{"formula": "Ba3 O9 Ti2 Zr1", "sg": "P4mm, No. 99", "case": "+0.5% [001] uniaxial strain", "xc": "MACE-MPA-0+D3(BJ) (machine-learned potential)", "volume per atom [A^3/atom]": 14}
{"formula": "Cu1 In1 Sn1", "sg": "I4mm, No. 107", "xc": "rev-vdW-DF2", "volume per atom [A^3/atom]": 21}
{"formula": "Cs2 Ge1 I6 Sn1", "sg": "P4/m, No. 83", "xc": "MACE-MPA-0 (machine-learned potential)", "volume per atom [A^3/atom]": 46}
{"formula": "alpha-quartz SiO2", "sg": "P3121", "case": "-1% uniaxial strain along [0001]", "xc": "PBEsol", "volume per atom [A^3/atom]": 13, "measured": "unstrained SiO2 (P3221): volume = 13.03 Å³/atom (diffraction)"}
{"formula": "Cl2 Cs1 Rb1", "sg": "P-3m1, No. 164", "case": "(0001) in-plane biaxial strain of +2%", "xc": "LDA", "volume per atom [A^3/atom]": 36}
{"formula": "ZrTiSn2", "sg": "Pmn21", "case": "-0.75% biaxial strain in the (010) plane", "xc": "r2SCAN", "volume per atom [A^3/atom]": 21}
{"formula": "CSi7", "sg": "R3m", "xc": "PET-OMat-S (machine-learned potential)", "volume per atom [A^3/atom]": 18}
{"formula": "C1 N4 V5", "sg": "R-3m, No. 166", "case": "at a pressure of 9 GPa", "xc": "GFN1-xTB (tight binding)", "volume per atom [A^3/atom]": 8}